Computed values

Task: estimate the HSE06 result for TiSi3O8 [P3m1].
Answer: computed direct band gap 6.167 eV

Task: estimate the r²SCAN+rVV10 result for Pd₃Rb₂S₄ [Fmmm] (at the lattice parameters of Rb₂Pt₃S₄).
Answer: computed direct band gap 1.490 eV

Q: What does HSE06@PBE give for Pb₂SeSO₆ [Pm] (-2% (010) biaxial strain)?
A: The computed direct band gap is 4.123 eV.

Q: What does LDA give for InAlO3 [R3] (+0.75% biaxial strain in the (0001) plane)?
A: The computed direct band gap is 2.425 eV.

Q: What does r2SCAN give for AlLuLa₂O₆ [P4/mmm]?
A: The computed direct band gap is 1.625 eV.

Q: What does HSE06@PBE give for ZrCdY₂O₆ [P2₁/c] (ε_[100] = +1.5%, uniaxial)?
A: The computed direct band gap is 3.360 eV.

Task: estimate the r2SCAN result for Pb2SnTiO6 [P4mm].
Answer: computed direct band gap 2.745 eV

Task: estimate the HSE06@PBE result for SiO2 [Cc] (at 6 GPa).
Answer: computed direct band gap 7.883 eV
When SiO2 (P42/mnm) at ambient pressure is measured, the optical gap is 8.75 eV (single crystal, 290 K, optical absorption threshold).

Task: estimate the HSE06 result for ScAgPBr [R3m].
Answer: computed direct band gap 2.648 eV

Task: estimate the r²SCANh result for 2H-AlCuO₂.
Answer: computed direct band gap 3.667 eV

Q: What does HSE06@PBE give for ZnAg₂GeS₄ [I-4] (-1.5% (001) biaxial strain)?
A: The computed direct band gap is 2.100 eV.
As measured, unstrained ZnAg2GeS4 (tetragonal, I-42m) has a band gap of 2.5 eV.

Q: What does HSE06@PBE give for Ruddlesden-Popper Sr2ZrO4 [I4/mmm] (+1.6% biaxial strain in the (001) plane)?
A: The computed direct band gap is 5.192 eV.

Task: estimate the HSE06@PBE result for ordered ZnSn₀.₅Ge₀.₅O₃ [R3].
Answer: computed direct band gap 2.881 eV

Q: What does vdW-DF-cx give for Ti₂SnPb₃O₉ [P4/mmm]?
A: The computed direct band gap is 1.787 eV.

Q: What does HSE06 give for YLaS₃ [P3m1] (ε_[0001] = +1.2%, uniaxial)?
A: The computed direct band gap is 3.154 eV.
When unstrained YLaS3 (P21/m) is measured, the band gap is 2.0 eV (at an unstated temperature).

Q: What does HSE06@PBE give for MgSe [F-43m] (on the lattice of MgS)?
A: The computed direct band gap is 4.183 eV.
Experiment gives unstrained MgSe (zinc blende, F-43m) a band gap of 4.05 eV (300 K).